Simulation summary

| Formula | Space group | System | Functional | Remark | Calculated band gap [eV] | measured |
|---|---|---|---|---|---|---|
| B1 HoN | - | on the r2SCAN structure | G0W0 from r2SCAN | 4f levels left out | 0.92 | HoN (Fm-3m): smallest direct gap 1.48 eV (film, optical spectroscopy) |
| SnGeS3 | P21/c | on the r2SCAN+rVV10 structure | B3LYP | it relaxed far from the starting structure | 2.56 | band gap 2.23 eV |
| beta-CdTeO3 | - | - | LDA | - | 2.54 | CdTeO3 (phase not stated): band gap 3.9 eV (direct) |
| triclinic Fe2B2O5 | P-1, #2 | on the r2SCAN+U structure | TASK | - | 0.90 | band gap 3.6 eV (absorption edge from diffuse reflectance) |
| orthorhombic I | Cmce, #64 | on the r2SCAN+rVV10 structure | LC-ωPBE | - | 6.29 | band gap 1.3 eV |
| monoclinic CaAlSiN3 | Cc, #9 | - | PBE0 | - | 5.48 | CaAlSiN3 (orthorhombic, Cmc21): band gap 4.91 eV |
| CsErZnTe3 | Cmcm | on the r2SCAN+rVV10 structure | HSE06 | 4f levels left out | 2.08 | band gap 2.12 eV (orthorhombic, approximate) |
| cotunnite-type PbBr2 | Pnma | on the r2SCAN+rVV10 structure | evGW0 | - | 4.78 | optical gap 3.93 eV (8 K, two-photon excitation spectroscopy) |